Computed values

| Formula | Symmetry | Case | Theory | Remark | V/N [A^3/atom] | observed |
|---|---|---|---|---|---|---|
| tetragonal tungsten trisulphide (WS₃) | P4/nmm, tetragonal | - | r2SCAN | doubtful: it relaxed to a cell whose proportions differ from the given one's by over 8% | 30.2 | - |
| trigonal BaCaSb₄O₁₂ | P3̄1m, trigonal | +0.8% equibiaxial strain in (0001) | PBEsol | - | 14.8 | - |
| Ga3P2As | P3m1 | - | PBEsol | - | 20.9 | - |
| tetragonal cobalt disilicide (CoSi₂) | P4/mmm, tetragonal | - | PBEsol | - | 12.3 | CoSi2 (Fm-3m): volume = 12.87 Å³/atom (diffraction) |
| MgZn3O4 | R3m | - | PBEsol | - | 11.9 | - |
| rhombohedral Al₄Te₃ | R3̄m, rhombohedral | - | PET-OMat-S (machine-learned potential) | - | 24.8 | - |
| rhombohedral Fe₃Al₃Se₄O₄ | R3m, rhombohedral | - | PET-OMat-S (machine-learned potential) | - | 15.5 | - |
| Sn2S3Te | P3m1 | - | vdW-DF-C09 | - | 24.7 | - |